Crystal & Symmetry & System & Theory & Remark & Result & experimental value \\
\hline
Ag2HgGeS2Te2 & Ama2 & - & PBEsol & - & volume 26.6 Å³ per atom & - \\
TiSi & Cmmm, orthorhombic & - & RPA@r2SCAN & - & formation energy -0.44 eV per atom & TiSi (orthorhombic, Pnma): formation enthalpy -39.2 kcal/mol, or -0.85 eV/atom \\
C$_{6}$H$_{8}$Cl$_{6}$Cu$_{2}$N$_{4}$ & P-1, triclinic & -1.6% biaxial strain in the (001) plane & M11 & not the ground state & net magnetic moment 0.08 μB per atom & - \\
CaRh2 & Fd-3m & - & PBEsol & - & density of states within about 0.2 eV of the Fermi level 1.103 states/eV per atom & - \\
RbNa$_{2}$MnO$_{4}$ & I-4, tetragonal & on the lattice of RbNa2ReO4 & PBEsol & doubtful & hole mass (harmonic mean over directions) 3.893 m_e & - \\
Ca2BiNbO6 & C2/m & - & DD-RSH-CAM & - & calculated smallest direct gap 3.709 eV & - \\
PbSi$_{2}$ & P3m1, trigonal & on the lattice of SnSi2 & LDA & - & calculated band gap 0.00 eV & - \\
Mg$_{4}$PbSiO$_{8}$ & P3m1, trigonal & - & HSE06 & - & density 4.742 g/cm³; mean distance to the nearest neighbour 1.882 Å; lattice constant a 6.058 Å; lattice constant c 5.074 Å; mean distance from the Pb site to its 4 nearest neighbours 2.034 Å & - \\
ScW$_{5}$ & C2/m, monoclinic & - & r2SCAN & - & mean distance from the W site to its first shell of neighbours 2.934 Å & - \\
TaSn$_{2}$ & P6$_{4}$22, hexagonal & - & PBEsol & - & volume 20.1 Å³ per atom & TaSn2 (Fddd): volume 22.04 Å³/atom (diffraction) \\
AlGa$_{3}$P$_{4}$ & P3m1, trigonal & - & r2SCAN & - & formation energy -0.57 eV per atom & - \\
Ba2IrO4 & P4/mmm & - & HSE06 & - & net magnetic moment 0.00 μB per atom & - \\
Nb$_{2}$Sn$_{3}$S$_{2}$Se$_{8}$ & P3m1, trigonal & - & PBEsol+DMFT & - & largest lasting moment of a d shell in the paramagnet 0.318 μB; largest instantaneous moment of a d shell 1.719 μB; mass enhancement of the quasiparticles 1.210 & - \\
Fe$_{3}$Ni & P4/mmm, tetragonal & - & r2SCAN & - & density 8.131 g/cm³; mean distance to the nearest neighbour 2.467 Å; lattice constant a 3.987 Å; lattice constant c 2.907 Å; shortest distance from Ni to another atom 2.467 Å & - \\
Sr$_{2}$Ag$_{2}$CoO$_{2}$Se$_{2}$ & I4/mmm, tetragonal & - & PBEsol & - & density of states within about 0.2 eV of the Fermi level 0.469 states/eV per atom; spin polarisation near the Fermi level -85.05 %; shear modulus (Hill average) 33.08 GPa; Young's modulus (Hill average) 86.80 GPa; elastic constant C11 127.1 GPa; elastic constant C12 81.54 GPa & - \\
Hf$_{3}$ScGe$_{4}$Sb$_{4}$ & Pmm2, orthorhombic & - & SOGGA & - & calculated band gap 0.00 eV & - \\
Pd$_{6}$NiBi & P4/mmm, tetragonal & - & LDA & - & calculated band gap 0.00 eV & - \\
Ba$_{2}$CuO$_{2}$F & R-3m, rhombohedral & - & DD-r2SCANH & - & calculated smallest direct gap 5.239 eV & - \\
CI$_{5}$NS$_{2}$ & P-1, triclinic & - & rev-vdW-DF2 & - & volume 36.2 Å³ per atom & - \\
Rb$_{2}$Ag$_{2}$ZrSe$_{4}$ & C222, orthorhombic & - & PBEsol & - & mean electron effective mass 0.32 electron masses & - \\
Ag$_{3}$SeO$_{3}$F$_{3}$ & R3, rhombohedral & - & r2SCAN & - & lattice constant a 5.430 Å; lattice constant c 16.80 Å; density 5.896 g/cm³; mean distance to the nearest neighbour 2.029 Å & - \\
Ta$_{2}$HfS$_{4}$Te$_{2}$ & P3m1, trigonal & - & LDA & - & density of states within about 0.2 eV of the Fermi level 0.904 states/eV per atom & - \\
Co$_{7}$Ag & Fm-3m, cubic & - & BEEF-vdW & - & formation energy 0.24 eV per atom & - \\
NiSe$_{2}$ & C2/m, monoclinic & - & MVS & - & density of states within about 0.2 eV of the Fermi level 0.568 states/eV per atom & - \\